First-principles data

Task: estimate the DFT (PBEsol) result for Cd2Zn2Se3Te (C2) (-1% biaxial strain in the (001) plane).
Answer: calculated smallest direct gap 0.743 eV

Task: estimate the HSE06 hybrid DFT result for scheelite-type CaMoO<sub>4</sub> ((100) in-plane biaxial strain of +0.8%).
Answer: lattice constant c 11.56 Å, density 4.168 g/cm³, mean distance to the nearest neighbour 1.883 Å, shortest distance from Ca to its first shell of neighbours 2.473 Å, longest distance from Ca to its first shell of neighbours 2.498 Å and strain normal to the (100) plane -0.596 %
Measurements on unstrained CaMoO4 (powellite, I41/a) find a density of 4.23 g/cm³ (specific gravity of mineral). Measurements on unstrained CaMoO4 (scheelite, I41/a) find a = 5.226, c = 11.43 Å (298 K, X-ray diffraction).

Q: What does HISS give for Fe4CoPd3 (P4/mmm)?
A: The calculated band gap is 0.00 eV.

Q: What does HSEsol give for trigonal MgHg<sub>2</sub>Zn<sub>3</sub>Te<sub>6</sub> (No. 156) ((10-10) in-plane biaxial strain of -2.4%)?
A: The calculated smallest direct gap is 1.033 eV.

Q: What does DFT (PBEsol) give for Hg2STe (I-42d)?
A: The calculated band gap is 0.00 eV.

Task: estimate the r2SCAN+rVV10 result for orthorhombic SnPSe (No. 52) ((001) in-plane biaxial strain of -2%).
Answer: volume 27.2 Å³ per atom

Task: estimate the r2SCAN meta-GGA result for rhombohedral BaAl<sub>2</sub>ZrO<sub>6</sub> (No. 155).
Answer: volume 10.8 Å³ per atom

Q: What does r2SCAN meta-GGA give for α-Ga<sub>4</sub>GeO<sub>8</sub> (uniaxial strain ε = +1.5% along [010])?
A: The energy relative to the unstrained cell is 2.179 meV/atom and the uniaxial stress, positive in tension is 4.395 GPa.

Q: What does DFT (PBEsol) give for Ga4B2N4AsP (Cm)?
A: The volume is 11.8 Å³ per atom.

Q: What does DFT (PBEsol) give for BaMg2Ag3 (P4/mmm) (remark: doubtful)?
A: The density of states within about 0.2 eV of the Fermi level is 0.433 states/eV per atom.

Q: What does DFT (PBEsol) give for tetragonal MgLi<sub>2</sub>SnSe<sub>4</sub> (No. 82)?
A: The electron effective mass is 0.28 electron masses.

Q: What does DFT (PBEsol) give for monoclinic ordered Ni<sub>2</sub>In<sub>0.5</sub>Ga<sub>2.5</sub> (No. 8)?
A: The density of states within about 0.2 eV of the Fermi level is 0.285 states/eV per atom.

Q: What does r2SCAN meta-GGA give for LaPb (Pm-3m)?
A: The density of states within about 0.2 eV of the Fermi level is 1.301 states/eV per atom and the mean Fermi velocity is 4.132 10⁵ m/s.

Q: What does rVV10 give for 2H-MoTe2 (P63/mmc) (+4.5% shear strain between [11-20] and [0001])?
A: The energy relative to the unstrained cell is 2.597 meV/atom and the shear stress is 0.657 GPa.

Q: What does DD-PBE0 give for Cl (Cmce) (at 6 GPa)?
A: The calculated smallest direct gap is 4.492 eV.

Task: estimate the rigid-ion Morse (force field) result for rhombohedral ZnSc<sub>2</sub>SnO<sub>6</sub> (No. 146) (remark: without LO-TO splitting).
Answer: highest zone-center phonon 760 cm⁻¹

Task: estimate the DFT (PBEsol) result for tetragonal LiCu<sub>2</sub>AgZrSe<sub>4</sub> (No. 111).
Answer: calculated band gap 1.34 eV

Task: estimate the r2SCAN meta-GGA result for Pt3Si (C2/m) (-3% biaxial strain in the (100) plane, other dimensions held).
Answer: mean distance to the nearest neighbour 2.351 Å, shortest distance from Si to its first shell of neighbours 2.305 Å and longest distance from Si to its first shell of neighbours 2.502 Å

Task: estimate the DFT (PBEsol) result for trigonal Ta<sub>3</sub>NbW<sub>2</sub>C<sub>3</sub> (No. 156).
Answer: elastic constant C33 520.1 GPa, elastic constant C44 138.8 GPa, Poisson's ratio (Hill average) 0.269, longitudinal speed of sound in a polycrystal 5.803 km/s, transverse speed of sound in a polycrystal 3.263 km/s and elastic Debye temperature 457.6 K

Task: estimate the LMBJ result for In2AsPO6 (R3m).
Answer: electron effective mass 0.56 electron masses

Task: estimate the MS2 result for rhombohedral Pb<sub>3</sub>Nb<sub>2</sub>O<sub>8</sub> (No. 166).
Answer: calculated band gap 3.08 eV
In experiments on Pb3Nb2O8 (phase not stated), the band gap is 2.72 eV.

Task: estimate the PET-OMat-S (machine-learned potential) result for orthorhombic MnFe<sub>2</sub>Ge<sub>3</sub> (No. 65).
Answer: formation energy -0.17 eV per atom

Task: estimate the DFT-LDA result for rhombohedral C<sub>3</sub>I<sub>3</sub>N<sub>3</sub> (No. 167) (3 GPa).
Answer: volume 17.8 Å³ per atom

Q: What does r2SCAN meta-GGA give for orthorhombic ordered MgSe<sub>0.125</sub>Te<sub>0.875</sub> (No. 25)?
A: The transverse speed of sound in a polycrystal is 1.951 km/s and the elastic Debye temperature is 203.7 K.

Q: What does PBEsol+DMFT give for CsTiSe2 (C2/c) (-1% biaxial strain in the (100) plane)?
A: The largest lasting moment of a d shell in the paramagnet is 0.704 μB, the largest instantaneous moment of a d shell is 1.574 μB and the mass enhancement of the quasiparticles is 2.232.

Q: What does DFT-LDA give for cubic MnTe (No. 216) ((111) in-plane biaxial strain of +1.5%)?
A: The volume is 28.4 Å³ per atom.
As measured, unstrained MnTe (P63/mmc) has a volume of 26.62 Å³/atom (diffraction).

Q: What does r2SCAN meta-GGA give for orthorhombic FeNbGe<sub>2</sub> (No. 59) (parallel magnetic moments)?
A: The magnetic moment is 0.73 μB per atom.

Task: estimate the HSE06 hybrid DFT result for rhombohedral Zn<sub>7</sub>S<sub>5</sub>SeTe (No. 160) (uniaxial strain ε = +1.5% along [0001]).
Answer: calculated band gap 1.07 eV

Task: estimate the r2SCAN+D3(BJ)-ATM+SOC result for Y2HfCu6 (P6/mmm).
Answer: density of states within about 0.2 eV of the Fermi level 0.653 states/eV per atom

Q: What does r2SCAN meta-GGA give for rhombohedral Ga<sub>2</sub>Al<sub>5</sub>P<sub>7</sub> (No. 160)?
A: The electron effective mass is 0.35 electron masses.

Q: What does DFT (PBEsol) give for cubic PuRu<sub>2</sub> (No. 227)?
A: The magnetic moment is 1.36 μB per atom.

Task: estimate the HLE16 result for MgCd3Se3Te (P3m1).
Answer: calculated band gap 1.52 eV